Simulation summary

We ran r²SCAN-L on tetragonal Ni₃P and found that its magnetic moment per atom is 0.0 μB/atom.
We ran BLYP on CeNiC2 (Amm2) (remark: in its own antiferromagnetic order) and found that its magnetic moment per atom is 0.0 μB/atom.
We ran r²SCAN on CrCl₂ (Pnnm, no. 58) (remark: in its own antiferromagnetic order) and found that its magnetic moment per atom is 0.0 μB/atom.
When MgZn2-type HfMn₂ is calculated with vdW-DF3-opt2, the magnetic moment per atom is 0.3 μB/atom.
When skutterudite LaOs₄Sb₁₂ is calculated with HSE06, the magnetic moment per atom is 0.0 μB/atom.
We ran rVV10 on CoB (Pnma, no. 62) and found that its magnetic moment per atom is 0.0 μB/atom.
When Cu₂MnAl Heusler alloy (Fm3̄m, no. 225) is calculated with revTPSS, the magnetic moment per atom is 0.9 μB/atom. In the lab, it shows a saturation moment per atom of 0.95 μB (moment per Mn).
When Co₂Al₅ (P6₃/mmc, no. 194) is calculated with BLYP, the magnetic moment per atom is 0.0 μB/atom.
We ran r²SCAN+D3 on TiMn2 (P63/mmc) (remark: in its own antiferromagnetic order) and found that its magnetic moment per atom is 0.0 μB/atom.
We ran HSE06 on AlB2-type VB₂ and found that its magnetic moment per atom is 0.0 μB/atom.
When corundum-type V₂O₃ is calculated with revTPSS (remark: in its own antiferromagnetic order), the magnetic moment per atom is 0.0 μB/atom.
We ran r²SCANh on spinel CdCr₂O₄ (Fd3̄m, no. 227) (remark: in its own antiferromagnetic order) and found that its magnetic moment per atom is 0.0 μB/atom.
We ran vdW-DF2 on EuCdGeSe₄ (Ama2, no. 40) (remark: in its own antiferromagnetic order) and found that its magnetic moment per atom is 0.0 μB/atom.
When USi3 (Pm-3m) is calculated with r²SCAN+D4 (remark: in its own antiferromagnetic order), the magnetic moment per atom is 0.0 μB/atom.
When tetragonal CsO₂ is calculated with AM05, the magnetic moment per atom is 0.3 μB/atom.
When spinel MnCr₂S₄ is calculated with r²SCAN+D3 (remark: D3 may have made this false), the magnetic moment per atom is 0.9 μB/atom. Experimentally, it has a saturation moment per atom of 0.1857 μB (powder, 4.2 K, magnetisation).